{"formula": "Y2Rh5ZnGe2", "sg": "P4/mbm", "xc": "DFT (r2SCAN)", "modulus of elasticity in shear [GPa]": 54.2, "Young's modulus (Y) [GPa]": 146, "Poisson's coefficient ν": 0.34, "density ρ [g/cm3]": 9.09, "bulk modulus B [GPa]": 154, "universal anisotropy index A^U": 0.94}
{"formula": "cubic U-Pu-Ru-Pd compound UPuRuPd", "sg": "#216", "xc": "DFT (r2SCAN)", "optical absorption per unit volume of a small spherical particle in water between 400 and 700 nm [μm²/μm³]": 8.1, "optical absorption per unit volume of a small spherical particle in water between 700 and 1350 nm [μm²/μm³]": 2.2}
{"formula": "TiCuZn6", "sg": "P4/mmm", "xc": "DFT (r2SCAN)", "net magnetic moment μ [μ_B/atom]": 0.04}
{"formula": "monoclinic Ni-Au-Sn compound Ni4Au2Sn7", "sg": "#12", "xc": "DFT (r2SCAN)", "nearest-neighbour Ni–Sn distance [Å]": 2.59, "nearest-neighbour Ni–Au distance [Å]": 2.64}
{"formula": "triclinic C8H5FeNO2S", "sg": "#2", "xc": "r²SCAN+rVV10", "average QTAIM atomic volume of N [Å3]": 21.3, "average QTAIM atomic volume of H [Å3]": 6.2, "average QTAIM atomic volume of Fe [Å3]": 9.1, "average QTAIM atomic volume of C [Å3]": 10.1, "average QTAIM atomic volume of O [Å3]": 19.9, "average QTAIM atomic volume of S [Å3]": 27.0}
{"formula": "hexagonal Sc-Fe-Bi compound Sc6FeBi2", "sg": "#189", "xc": "DFT (r2SCAN)", "nearest-neighbour Sc–Fe distance [Å]": 2.69, "nearest-neighbour Sc–Bi distance [Å]": 3.05}
{"formula": "orthorhombic holmium rhodium germanide (Ho2Rh3Ge5)", "sg": "#72", "xc": "DFT (r2SCAN)", "nearest-neighbour Rh–Ge distance [Å]": 2.36, "nearest-neighbour Ho–Ge distance [Å]": 2.96}
{"formula": "Bi2O2Te", "sg": "I4/mmm", "xc": "DFT (r2SCAN)", "effective mass of electrons [m_0]": 0.18, "experimental value": "Bi2O2Te (I4/mmm): electron mass 0.1 m_e (nanostructure, in the basal plane, Shubnikov-de Haas oscillations)"}
{"formula": "orthorhombic W-Mo compound WMo3", "sg": "#71", "xc": "DFT (r2SCAN)", "optical absorption per unit volume of a small spherical particle in water between 400 and 700 nm [μm²/μm³]": 9.1, "optical absorption per unit volume of a small spherical particle in water between 700 and 1350 nm [μm²/μm³]": 4.9}
{"formula": "monoclinic copper americium chloride (CuAmCl6)", "sg": "#12", "xc": "r²SCAN+rVV10", "electron effective mass along [10−1] [m_0]": 0.87, "electron effective mass along [101] [m_0]": 3.2, "effective electron mass in the b direction [m_0]": 15}
{"formula": "CsLuAgTe3", "sg": "Cmcm", "xc": "r²SCAN+rVV10", "average QTAIM atomic volume of Cs [Å3]": 38.1, "average QTAIM atomic volume of Ag [Å3]": 22.4, "average QTAIM atomic volume of Lu [Å3]": 15.6, "average QTAIM atomic volume of Te [Å3]": 43.1}
{"formula": "monoclinic Nb-W-Rh compound Nb4WRh", "sg": "#10", "xc": "DFT (r2SCAN)", "Nb 4d contribution to N(E_F) in states per eV per Nb atom": 0.67, "W 5d contribution to N(E_F) in states per eV per W atom": 0.69, "Rh 4d contribution to N(E_F) in states per eV per Rh atom": 0.60}